Calculated properties

Q: What does r²SCAN give for tetragonal ScHf5Pd16Si7 in I4mm, no. 107?
A: The average volume per atom is 15.3 Å³/atom.

Q: What does r²SCAN give for AgAl31O48 in R3?
A: The density is 4.13 g/cc, the signed distance to the hull of all other phases (positive above) is 28 meV/atom and the atomisation energy per atom is 6.32 eV/atom.

Task: estimate the r²SCAN result for orthorhombic silver niobate in Pbcm, no. 57.
Answer: bulk modulus B 147 GPa

Measurements on KBiO3 (phase not stated) find a band gap of 2.04 eV.
Q: What does HSE06 give for cubic potassium bismuthate in Pn-3, no. 201?
A: The calculated VBM–CBM gap is 2.16 eV.

Q: What does r2SCAN+U give for a neutral V vacancy in Ni(VO)2(PO4)2 in P21/c?
A: The net magnetic moment of the vacancy supercell relative to the pristine supercell is 3 μB.

Q: What does band alignment in G0W0 (on r2SCAN's bands) give for the (010) surface of Tl2GaCl9 in C2221?
A: The G0W0 ionization potential is 10.45 eV and the G0W0 electron affinity is 6.68 eV.

Q: What does G0W0 from r2SCAN (with r2SCAN's spin-orbit coupling added) give for monoclinic TeSe2 in C2, no. 5?
A: The calculated G0W0+SOC direct band gap is 1.13 eV and the lowest direct bandgap relative to the fundamental bandgap (one-shot GW with spin-orbit interaction) is 0.05 eV.

Q: What does r²SCAN give for a pyrite-type osmium disulfide(100) slab?
A: The surface formation energy is 1.50 J m-2.

Task: estimate the HSE06+D3 result for triclinic W7S30 in P1, no. 1.
Answer: formation energy from the elements -0.47 eV/atom

Task: estimate the r²SCAN result for a monoclinic Cr2Ti2N5(103) slab in C2/m, no. 12.
Answer: surface formation energy 1.23 J m-2

Task: estimate the r²SCAN result for a trigonal La2SnO(11-21) slab in P3_121, no. 152.
Answer: surface formation energy 0.84 J m-2

Task: estimate the r2SCAN+rVV10 result for monoclinic AgAsSe2 in C2/c, no. 15.
Answer: density 5.98 g/cc, signed distance to the hull of all other phases (positive above) -3 meV/atom and atomisation energy per atom 3.05 eV/atom

Task: estimate the RPBE result for an orthorhombic Cs2Cu3Se4(001) slab in Fmmm, no. 69 (slab: large) (remark: relaxed again to a c axis 11% longer than its try's).
Answer: OH adsorption energy using the revised PBE functional of Hammer, Hansen and Nørskov 0.71 eV, OOH adsorption energy using the revised PBE functional of Hammer, Hansen and Nørskov 3.63 eV and E_ads(OH) − E_ads(OOH) (RPBE) -2.91 eV

Task: estimate the r²SCAN result for tetragonal lanthanum oxyiodide (LaOI) in P4/nmm, no. 129.
Answer: formation energy from the elements -3.08 eV/atom

Task: estimate the the spin-polarised Bethe-Salpeter equation (on G0W0's levels from HSE06) result for monoclinic WSi2O6 in C2/c, no. 15.
Answer: BSE energy of the first d-d exciton 0.27 eV

Task: estimate the r²SCAN result for orthorhombic Rh2(TeO3)3 in Pnma, no. 62.
Answer: magnetic moment 0.00 μ_B/atom

Q: What does r2SCAN+rVV10 give for a (107)-oriented surface of tetragonal platinum dibismuthide (PtBi2) in I4/mmm, no. 139?
A: The electron work function is 3.96 eV.

Task: estimate the r²SCAN result for a tetragonal Ti3Cu4Sn4(101) slab in P-42m, no. 111.
Answer: electron work function 4.28 eV

Task: estimate the r²SCAN result for trigonal Mn9Rh2Te9 in P-3, no. 147 (remark: the magnetic order is undecided).
Answer: magnetic moment 1.15 μ_B/atom

Task: estimate the r²SCAN result for an orthorhombic Y3GaC(010) slab in Pnma, no. 62.
Answer: surface formation energy 1.27 J m-2

Task: estimate the HSE06 result for monoclinic PtAlTe in P2_1/c, no. 14.
Answer: calculated VBM–CBM gap 0.62 eV

Q: What does r²SCAN give for Fe3Au2 in I4/mmm?
A: The magnetic moment is 1.75 μ_B/atom.

When Bi2Se3 (R-3m) is measured, the volume is 28.38 Å³/atom (diffraction).
Task: estimate the rev-vdW-DF2 result for trigonal bismuth selenide (Bi2Se3) in P-3c1, no. 165.
Answer: average volume per atom 30.5 Å³/atom

Q: What does r²SCAN give for cubic Sc6Zr2C7 in Fm-3m, no. 225?
A: The magnetic moment is 0.00 μ_B/atom.

Task: estimate the r²SCAN result for Ir2CuC in P63/mmc (no spin).
Answer: average volume per atom 11.8 Å³/atom

Q: What does r²SCAN give for Cu2CdHfS4 in P-42m?
A: The formation energy from the elements is -0.82 eV/atom.

Task: estimate the r²SCAN result for monoclinic LiLa2CoO6 in P2_1/c, no. 14.
Answer: surface oxygen vacancy formation energy -0.28 eV

Task: estimate the r2SCAN+rVV10 result for monoclinic Sc3In2Te6 in C2/m, no. 12.
Answer: bulk modulus B 36 GPa

Task: estimate the r2SCAN+rVV10 result for a tetragonal In2SbP(110) slab in I-42d, no. 122.
Answer: surface formation energy 0.66 J m-2

Task: estimate the r²SCAN result for trigonal NaY11C6 in P3m1, no. 156.
Answer: crystal elongation from the Wulff construction 1 and Wulff area ratio A_{hkl}/A_total for the dominant form 56 %

Task: estimate the r²SCAN result for orthorhombic MgRuRhIrGeSi in Pnma, no. 62.
Answer: signed distance to the hull of all other phases (positive above) 71 meV/atom and DOS at EF 0.30 per eV per atom

Task: estimate the r2SCAN+rVV10 result for a neutral Nb vacancy defect (v_Nb) in tetragonal NbPdTe4 in P4/mcc, no. 124 (Nb-rich chemical potentials).
Answer: formation energy 2.06 eV